- NiGa (space group P213, no. 198): the RPA on formation and cohesion (on PBEsol's orbitals) RPA formation energy -0.41 eV atom⁻¹ [experiment: NiGa (Pm-3m): formation enthalpy = -89.81 kJ/mol (powder, 298 K, direct synthesis calorimetry)]
- CsNbBr6 (space group F-43m, no. 216): r²SCAN heat of formation -1.32 eV atom⁻¹
- AuTeI (space group P21/c, no. 14): r2SCAN+rVV10 V/N 32.8 Å³ per atom [experiment: volume = 32.36 Å³/atom (diffraction)]
- Mg5Ga2 (space group Ibam, no. 72): r²SCAN net magnetization 0.00 Bohr magnetons per atom
- InTaS3I (space group Pc, no. 7): r2SCAN+rVV10 (remark: the magnetic order is undecided) largest atomic magnetic moment 0.31 μB, magnetisation μ_0M 0.05 T, magnitude of the spin polarisation of the Fermi-level density of states 57 %
- BaS (space group Cmcm, no. 63): r2SCAN+rVV10 heat of formation -2.33 eV atom⁻¹ [experiment: BaS (NaCl type (B1), Fm-3m): formation enthalpy = -440 kJ/mol (298 K)]
- CaVN2 (space group P21/m, no. 11): r²SCAN heat of formation -1.31 eV atom⁻¹
- Cu2CdTiTe4 (space group P-42m, no. 111): HSE theoretical band gap 1.91 eV
- B2 ScSb: r²SCAN net magnetization 0.00 Bohr magnetons per atom
- Na2Au2Ge (space group Fdd2, no. 43): r²SCAN density ρ 7.52 g/cc, E_coh 2.92 eV atom⁻¹, electronic density of states at the Fermi level N(E_F) 0.04 per eV per atom
- PbIBr (space group Pnma): HSE theoretical direct gap E_g^dir 3.66 eV
- Cs2SrCaBi2 (space group Pmc21, no. 26): HSE theoretical band gap 1.60 eV
- NpNi (space group Fd-3m, no. 227): r²SCAN compression modulus 143 GPa
- NaBF4 (space group P3121, no. 152): r²SCAN elastic shear modulus 14.9 GPa, Young's modulus 38 GPa
- CaNiSi (space group Pnma): GGA-PBE density ρ 4.07 g/cc, energy above the convex hull of competing phases 59 meV/atom, E_coh 4.26 eV atom⁻¹, electronic density of states at the Fermi level N(E_F) 0.60 per eV per atom
- Ra3BaO4 (space group P-6m2): r²SCAN V/N 22.6 Å³ per atom
- Ta5Ir2B12 (space group R3m): GGA-PBE heat of formation -0.54 eV atom⁻¹
- Sr(ClO4)2 (space group P-1, no. 2): r²SCAN V/N 12.8 Å³ per atom [experiment: Sr(ClO4)2 (Pbca): volume = 14.79 Å³/atom (298 K, diffraction)]
- Pd2BeI (space group P4/nmm, no. 129): r2SCAN+rVV10 heat of formation -0.39 eV atom⁻¹
- K2NiF4-type Rb2ZnF4 (space group I4/mmm, no. 139): HSEsol heat of formation -2.75 eV atom⁻¹
- Mn2InAsTe (space group I4mm, no. 107): r²SCAN V/N 26.2 Å³ per atom
- hexagonal Hg2NBr: r2SCAN+D4 heat of formation 0.12 eV atom⁻¹ [experiment: Hg2NBr (phase not stated): formation enthalpy = 15 kcal/mol]
- FeAu3 (space group P4/mmm): r²SCAN V/N 16.6 Å³ per atom
- CsCr2OS2 (space group Pmma, no. 51): r²SCAN altermagnetic (AM) stabilisation energy ΔE = min(E_non-AM) − min(E_AM) 1.6 meV per magnetic atom, average altermagnetic spin splitting 0.051 eV, maximum altermagnetic splitting ΔE_max 0.25 eV, current spin polarization along the optimal direction 30 %